Computed values

Compound & Symmetry & Case & Functional & Remark & Result & experimental value \\
\hline
ordered Si$_{0.5}$Ge$_{0.5}$ & C2/m & +0.75% biaxial strain parallel to (100) & DFT-PBEsol & - & hole mass (harmonic mean over directions) 0.118 m_e & - \\
cubic PbTiO3 & Pm-3m & - & DFT (r2SCAN) & doubtful & mean electron mass 0.72 electron masses & - \\
Pb$_{3}$Sn$_{3}$C$_{4}$Ge$_{2}$ & P3m1 & 1.5 GPa & rev-vdW-DF2 & - & lattice constant a 3.869 Å; lattice constant c 19.68 Å; density 7.622 g/cm³; mean distance to the nearest neighbour 2.296 Å; shortest distance from Ge to its first shell of neighbours 2.554 Å; longest distance from Ge to its first shell of neighbours 2.766 Å & - \\
ordered In$_{0.5}$Ga$_{0.5}$S$_{0.5}$Se$_{0.5}$ & Pm & - & PBE+D3(BJ) & - & shortest distance from Se to its first shell of neighbours 2.488 Å; longest distance from Se to its first shell of neighbours 2.622 Å & - \\
ordered Sn$_{0.5}$Ge$_{0.5}$ & P6$_{3}$/mmc & - & GFN1-xTB (tight binding) & doubtful: it relaxed to a cell whose proportions differ from the given one's by over 8% & bulk modulus 98 GPa & - \\
ordered W$_{0.5}$Mo$_{0.5}$PI & P$\bar{6}$m2 & 6 GPa & PBE+D3(BJ) & - & volume 18.3 Å³ per atom & - \\
Ag2Al2SeS3 & C2 & -1.5% biaxial strain in the (001) plane & DFT-PBEsol & - & volume 21.2 Å³ per atom & - \\
TaVSe5 & I4mm & at 1 GPa & DFT-PBE & - & change in volume -2.925 % & - \\
LiAuTe$_{4}$ & P2/c & - & DFT-PBEsol & doubtful: it includes the strain energy of another functional's geometry & energy of formation -0.24 eV per atom & - \\
ordered Cd$_{0.25}$Zn$_{0.75}$S$_{0.5}$Te$_{0.5}$ & Amm2 & chemically ordered, Ima2 & DFT-PBEsol & - & energy relative to the Cmm2 order 3.118 meV/atom & - \\
ordered In$_{0.5}$Ga$_{0.5}$P & P3m1 & under biaxial strain of +1.6% in the (0001) plane, other dimensions fixed & GW (G0W0 from PBE) & - & calculated smallest direct gap 1.063 eV & unstrained In0.5Ga0.5P (alloy, F-43m): band gap = 1.9 eV (298 K, direct, random alloy (disordered Ga/In)) \\
Al2PAs & Ima2 & - & GFN1-xTB (tight binding) & - & shear modulus (Hill average) 33.42 GPa; Young's modulus (Hill average) 86.35 GPa; highest zone-centre vibration of the computed cell 388.8 cm⁻¹; energy relative to the R3m order -1.144 meV/atom & - \\
Y$_{2}$GeMoS$_{8}$ & I$\bar{4}$m2 & -2% biaxial strain parallel to (001) & DFT-PBEsol & - & volume 23.6 Å³ per atom & - \\
Nb$_{5}$TaP$_{6}$ & Pmm2 & - & TPSS & - & density of states within about 0.4 eV of the Fermi level 0.265 states/eV per atom & - \\
Sn$_{2}$NiCu$_{2}$Ag$_{3}$ & Pmm2 & -0.75% biaxial strain parallel to (001) & DFT (r2SCAN) & doubtful & longest distance from Cu to its first shell of neighbours 3.079 Å & - \\
Sr2ZrSnO6 & C2/m & +1.5% biaxial strain in the (001) plane, other dimensions held & DFT-PBE & - & mean distance to the nearest neighbour 2.201 Å; shortest distance from Sn to its first shell of neighbours 2.109 Å; longest distance from Sn to its first shell of neighbours 2.110 Å & - \\
InGa2As3 & I-4m2 & +1.6% biaxial strain in the (001) plane & DFT-PBEsol & without LO-TO splitting & top optical phonon 244 cm⁻¹ & - \\
Zn$_{2}$CdPtSc$_{2}$ & Amm2 & shear strain of +1.2% between the [100] and [010] directions & DFT-PBEsol & - & mean distance to the nearest neighbour 2.680 Å; shortest distance from Zn to its first shell of neighbours 2.556 Å; longest distance from Zn to its first shell of neighbours 3.149 Å & - \\
MgLa2TiO6 & P21/c & at 3 GPa & vdW-DF2 & - & mean electron mass 2.27 electron masses & - \\
Re$_{2}$O$_{4}$Cl$_{5}$ & P1 & +0.75% biaxial strain parallel to (001) & r2SCAN+rVV10 & - & net moment 0.09 μB per atom & - \\
A15 Zr3Au & Pm-3n & -2% biaxial strain in the (110) plane & EAM (force field) & - & energy relative to the unstrained cell 4.669 meV/atom; mean in-plane stress, positive in tension -1.690 GPa & - \\
PVO$_{4}$ & Cmmm & - & SevenNet-0 (machine-learned potential) & not the ground state; without LO-TO splitting & top optical phonon 859 cm⁻¹ & - \\
ordered Mg$_{0.5}$Cd$_{0.5}$Te$_{0.25}$Se$_{0.75}$ & R3m & - & DFT-PBE & - & hole mass (harmonic mean over directions) 0.409 m_e & - \\
ordered In$_{0.75}$Al$_{0.25}$P$_{0.5}$As$_{0.5}$ & Pmm2 & -3% biaxial strain parallel to (001) & PET-OMat-S (machine-learned potential) & - & volume 25.6 Å³ per atom & - \\
PtHfSe$_{4}$ & P2/m & +0.8% biaxial strain parallel to (100) & MACE-MPA-0+D3(BJ) (machine-learned potential) & - & energy relative to the unstrained cell 0.827 meV/atom; mean in-plane stress, positive in tension 0.734 GPa & - \\
HoCrO3 & Pnma & - & PBE+U & - & lattice constant a 5.591 Å; lattice constant b 7.631 Å; lattice constant c 5.283 Å & a = 5.507, b = 7.52, c = 5.232 Å (powder, X-ray diffraction, on the paper's own axes) \\
PTeAsSe$_{2}$ & - & freestanding sheet, in-plane uniaxial ε = +3%, ⊥ shortest lattice translation & PW91 & doubtful: the k-points may have missed a band edge, or a crossing of bands & ionization potential 4.49 eV & - \\
K$_{2}$S$_{2}$O$_{4}$ClF & Pm & -3% [100] uniaxial strain & DFT-PBEsol & - & volume 19.9 Å³ per atom & - \\
Ni$_{5}$FeO$_{6}$ & C2/m & +1% biaxial strain parallel to (001) & DFT-PBE & not the ground state; doubtful & density of states within about 0.4 eV of the Fermi level 0.593 states/eV per atom; spin polarisation near the Fermi level -49.97 % & - \\
SnIn$_{4}$Ag$_{3}$ & Pm & +2% [001] uniaxial strain & DFT-PBEsol & - & density of states within about 0.2 eV of the Fermi level 0.367 states/eV per atom; energy relative to the unstrained cell 0.947 meV/atom; uniaxial stress, positive in tension 0.672 GPa & - \\
Ta$_{2}$NbSi$_{6}$ & C222 & - & RPBE & - & calculated band gap 0.00 eV & - \\
Hf3Bi2S3 & P-62m & - & MACE-MPA-0 (machine-learned potential) & - & shear modulus (Hill average) 30.47 GPa; Young's modulus (Hill average) 79.26 GPa; elastic constant C11 133.6 GPa; elastic constant C12 66.02 GPa; elastic constant C13 50.16 GPa; elastic constant C33 61.18 GPa & - \\